* Zn2SnGeBi4 (I-4): HSE06 atomic volume 33.3 A^3/atom
* Ru3Mo3Al2 (R32): PBEsol atomic volume 14.3 A^3/atom
* CaAuPtGe2 (I-4m2): PET-OMAD-S (machine-learned potential) atomic volume 19.2 A^3/atom
* CaSc2Pt3 (P4/mmm): SOGGA atomic volume 18.3 A^3/atom
* TiHfMoC3 (Imm2): r2SCAN atomic volume 10.9 A^3/atom
* Cs2SrCaI6 (Fm-3m): BEEF-vdW atomic volume 52.3 A^3/atom
* MgHgO2 (R-3m), at 4 GPa: AM05 atomic volume 12.9 A^3/atom
* Cu2Bi2O2SSe (P4mm), ε_[001] = -2.4%, uniaxial: r²SCAN+D4 atomic volume 16.3 A^3/atom
* ZnTl2SnAs4 (I-42m): HISS atomic volume 27.2 A^3/atom
* Ru2O3 (R-3c): r²SCAN+D3(BJ)-ATM atomic volume 10.4 A^3/atom
* GeSi2 (I4_1/amd), biaxial ε∥ = +1.6%, (001) plane: PET-OMat-S (machine-learned potential) atomic volume 21.8 A^3/atom
* KRb2Cu3As2 (R-3m): HSE06 atomic volume 27.5 A^3/atom
* Y2Co2RhSi (C2/m): HSE06 atomic volume 15.7 A^3/atom
* CsLiI2 (Immm): PET-OMat-S (machine-learned potential) atomic volume 44.3 A^3/atom
* Y2Ag2ZnHgGa4 (C222): r2SCAN atomic volume 19.5 A^3/atom
* Mg3ZnO4 (R-3m): PET-OMat-S (machine-learned potential) atomic volume 9.8 A^3/atom
* BaScTe2F (P4/mmm): PBEsol atomic volume 27.3 A^3/atom
* TiTaV2Ge2 (P4mm): PET-OMAD-S (machine-learned potential) atomic volume 14.8 A^3/atom
* Ni4InSb (C2/m): LDA atomic volume 13.2 A^3/atom
* Li2MgSnSe4 (P2/m): PET-OMAD-S+D3(BJ) (machine-learned potential) atomic volume 19.3 A^3/atom
* IrIn6 (P4/mmm), at 2 GPa: r2SCAN atomic volume 23.3 A^3/atom
* TiNb5N6 (R32): PBEsol atomic volume 10.5 A^3/atom
* Zr3S3Se2Te (P3m1): BEEF-vdW atomic volume 26.9 A^3/atom
* h-boron nitride, ε_[1-100] = -0.75%, uniaxial: LDA atomic volume 8.7 A^3/atom [experimental value: unstrained BN (P63/mmc): volume = 9.04 Å³/atom (diffraction)]